r²SCAN+U run on LiVSi2O6 (space group C2/c) finished: calculated E_gap = 1.83 eV
r²SCAN+rVV10, for the best-conducting or the mean polarisation run on PtAu2Sn4 (space group R-3m) finished: energy ħω_pl of the lowest plasma resonance (highest-conductivity or mean polarisation) = 13.23 eV
Boltzmann equation in r²SCAN run on double perovskite Ba2InTaO6, temperature: 300 finished: r²SCAN-calculated mean κ_ph at 300 K = 6.59 W m⁻¹ K⁻¹, lattice thermal conductivity along the least conductive direction at 300 K (BTE, r2SCAN) = 6.59 W m⁻¹ K⁻¹, max/min LTC anisotropy at 300 K (DFT-r2SCAN + BTE) = 1.00, mode-averaged phonon linewidth normalized by frequency at 300 K with the r2SCAN meta-GGA = 2.1 %, fraction of the phonon thermal conductivity carried by interband tunneling at 300 K (r2SCAN BTE) = 5.78 %
hybrid DFT (HSE06) run on Ba5Ta4O15 (space group P-3m1) finished: calculated min. direct gap = 4.67 eV, calculated band gap with SOC = 4.54 eV, mass density = 7.96 g/cm³, formation energy ΔE_cp relative to the most competing phases = -22 meV atom⁻¹; vs lab value: optical gap = 3.97 eV (hexagonal layered perovskite, powder, 298 K, UV-vis diffuse reflectance)
r²SCAN+rVV10 run on Al4Bi3As (space group P-43m) finished: K_0 = 52 GPa
DFT (r2SCAN) run on Ti4Cd3(001) surface (space group I4/mmm) finished: surface formation energy = 1.01 J/m^2
the Boltzmann equation for a metal (r²SCAN, scaled by Ziman's formula, with PBEsol's spin-orbit correction) run on HfTaAlC (space group P-6m2) finished: ρ_ph(77 K) from Ziman's formula (r2SCAN, with any SOC correction) = 3.66 μΩ cm
hybrid DFT (HSE06) run on GaAl3N4 (space group Pmn2_1) finished: calculated min. direct gap = 4.98 eV, mass density = 4.04 g/cm³, formation energy ΔE_cp relative to the most competing phases = 2 meV atom⁻¹; vs lab value: GaAl3N4 (alloy, P63mc): band gap = 5.2 eV (film, doped, 295 K, photoluminescence)
AMSET without the carriers' screening of phonons (r²SCAN's bands fitted to HSE06's, with spin-orbit coupling) run on Cu2ZnSiSe2S2 (space group C2) finished: POP share of the total hole scattering rate at 600 K (pure crystal) = 97 %, best-to-worst-axis S²σ ratio at 600 K from AMSET, at the hole concentration that maximises the best-axis S²σ = 1.4, p-type PF_max (AMSET, best axis, 600 K) = 24.3 μW/(cm K²), electrical conductivity σ computed with AMSET for 10¹⁹ cm⁻³ hole doping at 600 K = 17 S/cm, μ_p from AMSET at 600 K and 10¹⁹ holes/cm³ = 10 cm²/(V s)
hybrid DFT (HSE06) run on RbCaBrCl2 (space group P4mm) finished: calculated E_gap = 5.96 eV
DFT (r2SCAN) run on TiGeSi(131) surface (space group Cmcm) finished: workfunction = 4.45 eV
r²SCAN with the gap of HSE06, with independent particles run on HoTaO4 (space group C2/c) finished: optical constant k of the film at 365 nm = 0.00, optical constant n of the film at a wavelength of 365 nm = 2.14